HSE predicts that D019 InNi3 (under 4 GPa pressure) (remark: doubtful) has an atomic volume of 12.8 A^3/atom.
PET-OMat-S (machine-learned potential) gives intermetallic TaNb10 [C2/m] (under biaxial strain of +1.5% in the (001) plane) an atomic volume of 18.4 A^3/atom.
HSE gives the sodium cadmium bromide Na2CdBr4 [Cmmm] (under uniaxial strain of -2.25% in the [001] direction) an atomic volume of 29.8 A^3/atom.
HSE predicts that the lithium lanthanum niobium oxide LiLa2NbO6 [P2_1/c] (under biaxial strain of -2.4% in the (001) plane) has an atomic volume of 12.6 A^3/atom.
In experiments on unstrained RuAl (Pm-3m), the volume is 13.39 Å³/atom (diffraction). HSE gives CsCl-type ruthenium aluminide (under biaxial strain of -1.6% in the (110) plane) an atomic volume of 12.9 A^3/atom.
MACE-MPA-0 (machine-learned potential) predicts that the tantalum niobium nitride TaNbN2 [Cm] (under 6 GPa pressure) has an atomic volume of 12.4 A^3/atom.
GGA-PBEsol predicts that Ga5Al3As8 [Amm2] has an atomic volume of 22.8 A^3/atom.
When KCoO2 (P4/nmm) is measured, the volume is 14.36 Å³/atom (diffraction). GGA-PBEsol gives KCoO2 [P63/mmc] an atomic volume of 10.8 A^3/atom.
GGA-PBEsol gives CCu4SSr [P-6m2] an atomic volume of 16.7 A^3/atom.
GGA-PBEsol predicts that C4GeSnTa4 [I-4] has an atomic volume of 15.9 A^3/atom.
rev-vdW-DF2 predicts that S4Te2Ti3 [P-3m1] (under biaxial strain of -0.75% in the (0001) plane) has an atomic volume of 21.2 A^3/atom.
Experimentally, unstrained FeAl (Pm-3m) has a volume of 12.32 Å³/atom (diffraction). MS0 gives B2 iron monoaluminide (under uniaxial strain of +1% in the [110] direction) (remark: doubtful: the cells may be in different spin or electronic states, so their differences needn't come from the stated change) an atomic volume of 11.6 A^3/atom.
GGA-PBEsol gives the cobalt palladium arsenide CoPdAs [P4/nmm] an atomic volume of 13.4 A^3/atom.
r²SCAN gives intermetallic Mo5V3 [Cmmm] an atomic volume of 14.7 A^3/atom.
GGA-PBEsol gives La2ZnIrO6 [P21/c] (at 2.5 GPa) an atomic volume of 12.3 A^3/atom.
MACE-MPA-0 (machine-learned potential) gives Sc6Zn6SnPb2 [C2/m] (at 9 GPa) an atomic volume of 18.0 A^3/atom.